Simulation summary

When the (0001) surface of LiAg<sub>2</sub> (P-3m1) (6.8 Å film) is calculated with rSCAN, the electron work function is 4.24 eV.
We ran PBE0@PBE on Mo4S5SeTe2 (Cm) and found that its calculated direct gap E<sub>g</sub>,dir is 2.110 eV.
We ran DFT-PBEsol on a 2D sheet of YOCl and found that its E<sub>vac</sub> − E<sub>CBM</sub> is 2.29 eV.
We ran DFT-PBEsol on Sn2Ge3Se2Te3 (Cm) and found that its calculated band gap E<sub>g</sub> is 0.00 eV.
When a neutral Ru monovacancy (V<sub>Ru</sub>) in Ru<sub>2</sub>FeSn (Fm-3m) (32-atom cell) is calculated with DFT-PBEsol, the avg. 1NN radial relaxation around the defect (+ outward, − inward) is -0.087 Å and the max. displacement of host atoms is 0.160 Å.
We ran GLLB-SC on Zn<sub>3</sub>SSe<sub>2</sub> (P3m1) and found that its calculated direct gap E<sub>g</sub>,dir is 2.302 eV.
When Li<sub>9</sub>Si<sub>4</sub> (P6<sub>3</sub>/mmc) is calculated with DFT (r2SCAN) (remark: doubtful: it includes the strain energy of another functional's geometry), the formation enthalpy is -0.26 eV/atom.
We ran PW91 on MgZn3Se4 (P-43m) and found that its hole eff. mass (directional harmonic avg.) is 0.279 m_0.
When W<sub>2</sub>As<sub>3</sub> (C2/m) is calculated with WC, the near-Fermi-level density of states (DOS, window half-width ≈ 0.4 eV) is 0.408 states/eV per atom.
When the (11-20) surface of PbGe<sub>2</sub>C (P-6m2) (7.9 Å film) is calculated with DFT-PBE, the electron work function is 3.98 eV.
We ran DFT-PBEsol on In2GaN3 (Pm) and found that its calculated E<sub>LUMO</sub> − E<sub>HOMO</sub> is 0.000 eV.
When Cl substituting for S (site 5 of 7) in W2Mo2S7Te (P3m1) (1 in 21) is calculated with PET-OMat-S+D3(BJ) (machine-learned potential), the substitutional energy is 0.75 eV.
In the lab, PbSe0.5Te0.5 (alloy, Fm-3m) shows a band gap of 0.3 eV (300 K, optical gap). When ordered PbSe<sub>0.5</sub>Te<sub>0.5</sub> (R-3m) is calculated with HSEsol, the calculated largest gap near E<sub>F</sub> is 0.965 eV and the calculated E<sub>LUMO</sub> − E<sub>HOMO</sub> is 0.965 eV.
We ran DFT (r2SCAN) on AlTaO<sub>4</sub> (Cmc2<sub>1</sub>) and found that its calculated band gap E<sub>g</sub> is 3.85 eV.
We ran DFT-PBEsol on the (1 1 0) surface of MoNi (P4/mmm) (5.5 Å film) and found that its near-Fermi-level density of states (DOS, window half-width ≈ 0.2 eV) is 1.244 states/eV per atom.
When SrGa4 (I4/mmm) is measured, a = 4.43, c = 10.71 Å (BaAl4 type). We ran DFT-PBEsol on SrGa<sub>4</sub> (I4/mmm) and found that its cell length a is 4.422 Å, its lattice parameter c is 10.68 Å, its mass per unit volume is 5.827 g cm⁻³, its mean NN distance is 2.727 Å and its minimum nearest-neighbour distance is 2.506 Å.
We ran MACE-MPA-0 (machine-learned potential) on a substitutional Fe impurity at the Cr site (Fe<sub>Cr</sub>) in CrCo<sub>2</sub>Si (Fm-3m) (1 in 8) and found that its substitutional energy is -0.20 eV.
As measured, AgCd (Pm-3m) has a = 3.34 Å (CsCl type (B2)). When B2 AgCd is calculated with DFT (r2SCAN), the cell length a is 3.347 Å.
When the (1 0 0) surface of FeB-type TiSi (Pnma) (9.7 Å film) is calculated with DFT-PBEsol, the near-Fermi-level density of states (DOS, window half-width ≈ 0.2 eV) is 0.556 states/eV per atom.
We ran MACE-MPA-0 (machine-learned potential) on a neutral Cr vacancy (8-fold site) in Cr2Te3 (R-3) (30-atom cell, Te-rich) and found that its E<sub>f</sub> is -0.22 eV.
We ran DFT-PBEsol on a 2D sheet of BiSb<sub>3</sub>Se<sub>3</sub>Te<sub>3</sub> (remark: doubtful) and found that its valence band maximum below the vacuum level is 5.55 eV.
We ran PBE+D3 on the (11-20) surface of AlB<sub>3</sub>N<sub>4</sub> (P3m1) (6.8 Å film) and found that its valence band maximum below the vacuum level is 5.36 eV.
When a substitutional Zr impurity at the Ta site (Zr<sub>Ta</sub>) (next to 2 As and 4 P) in ordered TaAs<sub>0.5</sub>P<sub>0.5</sub> (Imm2) (1 in 18) is calculated with DFT-PBE, the cell length a is 3.387 Å, the b-axis lattice constant is 3.425 Å, the lattice parameter c is 11.63 Å, the average distance from the impurity site to the 6 nearest atoms is 2.631 Å and the change in cell volume per atom is 0.830 %.
When a neutral interstitial H atom (H<sub>i</sub>) in ordered Si<sub>0.5</sub>Ge<sub>0.5</sub> (Imm2) (32-atom cell, Ge-rich) is calculated with PET-OMat-S (machine-learned potential), the E<sub>f</sub> is 0.98 eV.